DFT results

crystal & symmetry & system & functional & remark & result & experiment \\
\hline
cubic perovskite cesium lead bromide & - & +1.5% biaxial strain in the (001) plane, other dimensions held & LAK & doubtful & strain-induced change in total energy 3.110 meV atom⁻¹ & - \\
barium zirconium titanium oxide (Ba$_2$ZrTiO$_6$) & P4/mmm & at 10 GPa & DFT (LDA) & doubtful & electron band mass 0.65 m_e & - \\
AlTiCe$_{2}$O$_{6}$ & P4/mmm & - & DFT-PBEsol & - & E$_f$ -3.15 eV/atom & - \\
yttrium aluminum nitride (YAl$_3$N$_4$) & Cm & - & DFT-PBEsol & - & volumetric mass density 3.852 g/cm^3; average distance from each atom to its closest neighbor 1.931 Å; unit-cell edge length a 11.82 Å; lattice parameter b 3.273 Å; lattice constant c 5.735 Å; β (conventional cell) 118.6 deg & - \\
marcasite-type ruthenium diarsenide & - & - & SevenNet-l3i5+D3(BJ) (machine-learned potential) & - & volume 16.7 Å³ per atom & volume = 16.61 Å³/atom (diffraction) \\
zirconium molybdenum silicide (Zr$_3$MoSi$_4$) & Pm & - & PET-OMat-S (machine-learned potential) & - & K$_0$ 152 GPa & - \\
InSc4N5 & I4/m & - & PET-MAD-S 1.6 (machine-learned potential) & without LO-TO splitting & highest-frequency Γ mode without LO–TO splitting 548 1/cm & - \\
beta-NaFeO2-type magnesium silicon nitride & - & +1.2% shear strain between [001] and [010] & WC & - & electron band mass 0.35 m_e & - \\
In$_3$Al$_2$As$_2$Sb$_3$ & Imm2 & - & DFT-PBE & - & distance from arsenic to the furthest atom in its first coordination sphere 2.703 Å & - \\
Al$_7$P$_6$As & Cm & - & DFT-PBEsol & - & volumetric mass density 2.566 g/cm^3; average distance from each atom to its closest neighbor 2.373 Å; unit-cell edge length a 16.94 Å; lattice parameter b 3.891 Å; lattice constant c 9.522 Å; β (conventional cell) 112.0 deg & - \\
copper indium aluminum oxide (Cu$_2$InAlO$_4$) & C2/m & -0.5% biaxial strain in the (001) plane & DFT-PBEsol & - & distance from indium to the furthest atom in its first coordination sphere 2.182 Å; lattice strain Δd/d$_0$ of the (001) planes 0.439 % & - \\
paraelectric lithium niobate & - & +3% uniaxial strain along [1-100], other dimensions held & DFT-PBEsol & - & calculated minimum direct band gap 2.543 eV & unstrained LiNbO3 (R3c): smallest direct gap = 3.9 eV (single crystal, 298 K, direct transition) \\
CrVRbO₆ & Imma & - & DFT (LDA) & - & harmonic average of the effective mass of holes over crystal directions 0.868 m_e & - \\
zirconia & P4$_2$/nmc & +3% uniaxial strain along [110] & DFT-PBEsol & - & electron band mass 0.73 m_e & - \\
lithium gallium germanide (LiGaGe) & P6$_3$mc & +2% biaxial strain in the (0001) plane, other dimensions held & AM05 & - & density of states within about 0.2 eV of the Fermi energy 0.099 states/eV per atom; strain-induced change in total energy 7.176 meV atom⁻¹; average in-plane stress (tensile positive) 2.896 GPa & - \\
PtS2 & - & sheet & rev-vdW-DF2 & - & ionization energy 6.26 eV & - \\